PtNiCu<sub>2</sub> [Pmm2, orthorhombic]; MACE-MPA-0 (machine-learned potential); V/N: 13 A^3/atom
TaNbAs<sub>2</sub> [Pmm2, orthorhombic]; optB88-vdW; V/N: 18 A^3/atom
Sn<sub>2</sub>Ge<sub>5</sub>Si [I-42m, tetragonal], under biaxial strain of +2% in the (001) plane; PET-OMAD-S (machine-learned potential); V/N: 26 A^3/atom
LiNbO<sub>3</sub> [P2<sub>1</sub>/c, monoclinic], uniaxially strained by -2.25% along [100]; PBEsol; V/N: 12 A^3/atom; vs experiment: unstrained LiNbO3 (R3c): volume 10.62 Å³/atom (293 K, diffraction)
Cs<sub>2</sub>RbBiH<sub>6</sub> [Fm-3m, cubic]; PET-MAD-S 1.6 (machine-learned potential); V/N: 23 A^3/atom
In<sub>2</sub>Ga<sub>3</sub>AlSb<sub>6</sub> [P3m1, trigonal]; PBE; V/N: 32 A^3/atom
Ga<sub>4</sub>ScAlN<sub>6</sub> [Cm, monoclinic], uniaxially strained by -1.2% along [001]; r²SCAN+D3(BJ)-ATM; V/N: 12 A^3/atom
Na<sub>2</sub>CaSiO<sub>4</sub> [I-42m, tetragonal]; PBEsol; V/N: 13 A^3/atom; vs experiment: Na2CaSiO4 (P213): volume 13.08 Å³/atom (diffraction)
TiTaC<sub>2</sub> [P4/mmm, tetragonal]; PBE; V/N: 11 A^3/atom
TaTi<sub>2</sub>C<sub>3</sub> [P-3m1, trigonal]; PET-MAD-S 1.6 (machine-learned potential); V/N: 11 A^3/atom
ZnIn<sub>2</sub>SnO<sub>6</sub> [P-6m2, hexagonal]; LDA; V/N: 12 A^3/atom
CuIr [P4/mmm, tetragonal]; r2SCAN; V/N: 13 A^3/atom
GeS2 [P6222]; r2SCAN; V/N: 29 A^3/atom; vs experiment: GeS2 (I-42d): volume 22.88 Å³/atom (diffraction)
VMoCo<sub>2</sub>Si<sub>2</sub> [P-4m2, tetragonal], P = 4.5 GPa; PBE; V/N: 13 A^3/atom
GaN; optB88-vdW; V/N: 12 A^3/atom; vs experiment: volume 11.52 Å³/atom (diffraction)
AuSbTeSe [R3m, rhombohedral]; revPBE; V/N: 26 A^3/atom